YCrNi6 (space group P4/mmm) / GGA-PBEsol / calculated density 8.459 g/cm³ / mean nearest-neighbour (NN) spacing 2.471 Å / lattice constant a 3.655 Å / c lattice constant 7.247 Å / mean bond length between the Ni site and its 12 nearest neighbours 2.580 Å
HgNa2SiS3Se (space group Cm) / GGA-PBEsol / calculated density 4.059 g/cm³ / mean nearest-neighbour (NN) spacing 2.362 Å / lattice constant a 7.637 Å / b 7.716 Å / c lattice constant 6.631 Å / angle β between the conventional lattice vectors a and c 109.7 degrees
Cd5OTe4 (space group I-4m2) / r²SCAN / calculated density 5.993 g/cm³ / mean nearest-neighbour (NN) spacing 2.672 Å / lattice constant a 4.489 Å / c lattice constant 29.94 Å / mean bond length between the Te site and its 4 nearest neighbours 2.824 Å
Ga4Zn5Cu (space group R-3m) / r²SCAN / calculated density 7.292 g/cm³ / mean nearest-neighbour (NN) spacing 2.690 Å / lattice constant a 2.749 Å / c lattice constant 69.88 Å / mean bond length between the Cu site and its 12 nearest neighbours 2.651 Å
Ni7Mn (space group I4/mmm) / GGA-PBEsol / calculated density 9.116 g/cm³ / mean nearest-neighbour (NN) spacing 2.441 Å / lattice constant a 3.480 Å / c lattice constant 14.02 Å / mean bond length between the Ni site and its 8 nearest neighbours 2.456 Å
Pb3Mg2Se4Te (space group Imm2) / HSE / calculated density 5.236 g/cm³ / mean nearest-neighbour (NN) spacing 2.791 Å / lattice constant a 4.476 Å / b 4.707 Å / c lattice constant 33.53 Å / mean bond length between the Pb site and its 4 nearest neighbours 2.980 Å
FeTi2N (space group P63/mmc) / GGA-PBEsol / calculated density 6.088 g/cm³ / mean nearest-neighbour (NN) spacing 2.187 Å / lattice constant a 2.898 Å / c lattice constant 12.42 Å / mean bond length between the Ti site and its 3 nearest neighbours 2.080 Å; vs expt.: a = 3.007 Å (211 MAX phase, hexagonal, powder XRD)
Pd6OsZn (space group P4/mmm) / r²SCAN / calculated density 12.69 g/cm³ / mean nearest-neighbour (NN) spacing 2.724 Å / lattice constant a 3.875 Å / c lattice constant 7.791 Å / mean bond length between the Os site and its 12 nearest neighbours 2.726 Å
CaTeSe2 (space group P4mm) / GGA-PBEsol / calculated density 5.099 g/cm³ / mean nearest-neighbour (NN) spacing 2.844 Å / lattice constant a 5.226 Å / c lattice constant 3.883 Å / mean bond length between the Ca site and its 8 nearest neighbours 3.256 Å
PdNi11Hf2Ca2 (space group I4/mmm) / r²SCAN / calculated density 9.156 g/cm³ / mean nearest-neighbour (NN) spacing 2.616 Å / lattice constant a 5.366 Å / c lattice constant 14.98 Å / mean bond length between the Hf site and its 12 nearest neighbours 2.641 Å
Zn2Co2Ce3 (space group C2/m) / GGA-PBEsol / calculated density 8.194 g/cm³ / mean nearest-neighbour (NN) spacing 2.524 Å / lattice constant a 11.12 Å / b 3.408 Å / c lattice constant 7.445 Å / angle β between the conventional lattice vectors a and c 106.0 degrees
Ir2CrTe4 (space group C2/m) / GGA-PBEsol / calculated density 10.09 g/cm³ / mean nearest-neighbour (NN) spacing 2.672 Å / lattice constant a 12.89 Å / b 4.089 Å / c lattice constant 7.040 Å / angle β between the conventional lattice vectors a and c 122.8 degrees
GaRh2Sc (space group Cmcm) / GGA-PBEsol / calculated density 8.744 g/cm³ / mean nearest-neighbour (NN) spacing 2.556 Å / lattice constant a 3.037 Å / b 11.03 Å / c lattice constant 7.272 Å / mean bond length between the Rh site and its 9 nearest neighbours 2.737 Å
Sr2Pd3MgBi4 (space group P-4m2) / r²SCAN / calculated density 8.545 g/cm³ / mean nearest-neighbour (NN) spacing 2.949 Å / lattice constant a 4.708 Å / c lattice constant 11.88 Å / mean bond length between the Mg site and its 4 nearest neighbours 2.886 Å
CoIrRu4Si2 (space group P-4m2) / GGA-PBEsol / calculated density 11.32 g/cm³ / mean nearest-neighbour (NN) spacing 2.463 Å / lattice constant a 4.421 Å / c lattice constant 5.341 Å / average distance from the Ru site to the atoms in its nearest-neighbour shell 2.700 Å
IrMo3V4 (space group P4/mmm) / r²SCAN / calculated density 9.987 g/cm³ / mean nearest-neighbour (NN) spacing 2.628 Å / lattice constant a 3.047 Å / c lattice constant 12.24 Å / mean bond length between the Ir site and its 8 nearest neighbours 2.672 Å
Au3V2 (space group I4/mmm) / r²SCAN / calculated density 14.62 g/cm³ / mean nearest-neighbour (NN) spacing 2.750 Å / lattice constant a 2.803 Å / c lattice constant 20.03 Å / mean bond length between the V site and its 12 nearest neighbours 2.779 Å
C5H12Se4 (space group I-4) / r2SCAN+rVV10 / calculated density 2.470 g/cm³ / mean nearest-neighbour (NN) spacing 1.257 Å / lattice constant a 7.939 Å / average distance from the Se site to the atoms in its nearest-neighbour shell 1.474 Å
MgZn7S7Se (space group P3m1) / r²SCAN / calculated density 4.019 g/cm³ / mean nearest-neighbour (NN) spacing 2.349 Å / lattice constant a 3.848 Å / c lattice constant 25.30 Å / mean bond length between the Mg site and its 4 nearest neighbours 2.463 Å
PtRuF6 (space group P312) / r²SCAN / calculated density 7.129 g/cm³ / mean nearest-neighbour (NN) spacing 2.007 Å / lattice constant a 4.868 Å / c lattice constant 4.655 Å / mean bond length between the Pt site and its 6 nearest neighbours 2.045 Å
Co8MoNb2Ta (space group P3m1) / r²SCAN / calculated density 10.08 g/cm³ / mean nearest-neighbour (NN) spacing 2.488 Å / lattice constant a 4.767 Å / c lattice constant 7.818 Å / mean bond length between the Mo site and its 16 nearest neighbours 2.818 Å
Cs4Ge2Cl4IBr3 (space group Amm2) / r²SCAN / calculated density 3.792 g/cm³ / mean nearest-neighbour (NN) spacing 3.000 Å / lattice constant a 7.559 Å / b 7.556 Å / c lattice constant 18.18 Å / mean bond length between the Ge site and its 6 nearest neighbours 2.737 Å
MoLa2O6 (space group Ccce) / GGA-PBEsol / calculated density 5.930 g/cm³ / mean nearest-neighbour (NN) spacing 2.035 Å / lattice constant a 5.743 Å / b 15.93 Å / c lattice constant 5.750 Å / mean bond length between the La site and its 6 nearest neighbours 2.478 Å
Mo2AgAlO8 (space group P-3m1) / HSE / calculated density 4.354 g/cm³ / mean nearest-neighbour (NN) spacing 1.828 Å / lattice constant a 5.553 Å / c lattice constant 6.495 Å / mean bond length between the Al site and its 6 nearest neighbours 1.892 Å
Br (space group P21/c) / rev-vdW-DF2 / calculated density 4.242 g/cm³ / mean nearest-neighbour (NN) spacing 2.425 Å / c lattice constant 8.249 Å / average distance from the Br site to the atoms in its nearest-neighbour shell 2.425 Å; vs expt.: Br2 (orthorhombic, Cmce): density = 4.05 g/cm³ (123 K)
MoSSe (space group Pm) / r2SCAN+rVV10 / calculated density 5.830 g/cm³ / mean nearest-neighbour (NN) spacing 2.455 Å / lattice constant a 5.869 Å / b 3.244 Å / c lattice constant 12.39 Å / angle β between the conventional lattice vectors a and c 92.36 degrees
AgSmO2 (space group R-3m) / GGA-PBEsol / calculated density 7.043 g/cm³ / mean nearest-neighbour (NN) spacing 2.093 Å / lattice constant a 3.610 Å / c lattice constant 18.19 Å / mean bond length between the Ag site and its 2 nearest neighbours 2.018 Å
Pb5Se4Te (space group R3m) / r²SCAN / calculated density 6.211 g/cm³ / mean nearest-neighbour (NN) spacing 2.884 Å / lattice constant a 4.234 Å / c lattice constant 76.42 Å / mean bond length between the Pb site and its 4 nearest neighbours 3.055 Å
Zn3HfSe2Br6 (space group P21/c) / GGA-PBEsol / calculated density 5.131 g/cm³ / mean nearest-neighbour (NN) spacing 2.505 Å / lattice constant a 6.952 Å / b 7.362 Å / c lattice constant 12.80 Å / angle β between the conventional lattice vectors a and c 91.07 degrees
Hf7Ta (space group I4/mmm) / GGA-PBEsol / calculated density 14.22 g/cm³ / mean nearest-neighbour (NN) spacing 2.984 Å / lattice constant a 5.155 Å / c lattice constant 12.57 Å / mean bond length between the Hf site and its 8 nearest neighbours 3.015 Å
Y3Rh2NiIn3 (space group P-62m) / r²SCAN / calculated density 7.822 g/cm³ / mean nearest-neighbour (NN) spacing 2.810 Å / lattice constant a 7.493 Å / c lattice constant 3.823 Å / mean bond length between the Ni site and its 6 nearest neighbours 2.664 Å
CuSnBi (space group Fddd) / GGA-PBEsol / calculated density 9.860 g/cm³ / mean nearest-neighbour (NN) spacing 2.849 Å / lattice constant a 5.563 Å / b 9.514 Å / c lattice constant 19.92 Å / mean bond length between the Cu site and its 10 nearest neighbours 2.897 Å